Calculations on NaLiAu2Pb2Te4 (space group P2) (-3% uniaxial strain along [100]) with PBEsol (remark: without LO-TO splitting) yield a highest zone-center phonon of 266 cm-1.
Calculations on Zn3CdAs4O14 (space group P1) with r²SCAN yield an electron effective mass of 0.31 m_e.
With r²SCAN, we obtain for thortveitite-type scandium disilicate ((100) biaxial strain, ε∥ = +3%, ε⊥ = 0) a lowest optical phonon at the zone centre (negative if imaginary) of 146.4 cm⁻¹, a mean electronic relative permittivity of 3.342 and a long-wavelength refractive index (mean over directions) of 1.828. Experimentally, unstrained Sc2Si2O7 (thortveitite, C2/m) has a refractive index of 1.756 (single crystal, at 589 nm, least principal value).
With HSE12s, we obtain for PtTiSTe3 (space group Pm) a density of states within about 0.2 eV of the Fermi level of 0.085 states/eV per atom.
Calculations on L12 TiPd3 (space group Pm-3m) with WC (remark: doubtful: the average over energy may be far from the value at the Fermi level itself, and can even change the other way) yield a density of states within about 0.2 eV of the Fermi level of 0.593 states/eV per atom and a mean Fermi velocity of 2.007 10⁵ m/s.
With r²SCAN, we obtain for SnGe5C2 (space group R3m) (+0.75% biaxial strain in the (0001) plane) a volume of 19.0 Å³/atom.
Calculations on SnV2 (space group I4/mmm) (under 9 GPa pressure) with LDA yield a lowest optical phonon at the zone centre (negative if imaginary) of 195.6 cm⁻¹.
With PET-OMat-S (machine-learned potential), we obtain for Zn4ScCa (space group F-43m) a shear modulus (Hill average) of 28.98 GPa, a Young's modulus (Hill average) of 75.00 GPa, an elastic constant C11 of 91.53 GPa, an elastic constant C12 of 45.16 GPa, an elastic constant C44 of 33.65 GPa and a Poisson's ratio (Hill average) of 0.294.
With CHGNet 0.3.0+D3(BJ) (machine-learned potential), we obtain for TaNO (space group C2/m) (-2.4% biaxial strain in the (001) plane) a volume of 13.1 Å³/atom. As measured, unstrained TaNO (C2/m) has a volume of 13.51 Å³/atom (diffraction).
With r²SCAN, we obtain for Ti3RuRh2 (space group P4/mmm) a lowest optical phonon at the zone centre (negative if imaginary) of 97.47 cm⁻¹.
With r²SCAN, we obtain for GaHgRbF6 (space group P312) a lowest optical phonon at the zone centre (negative if imaginary) of 35.37 cm⁻¹.
Calculations on PtNiAs4 (space group P2_1/c) with r²SCAN yield a volume of 17.0 Å³/atom.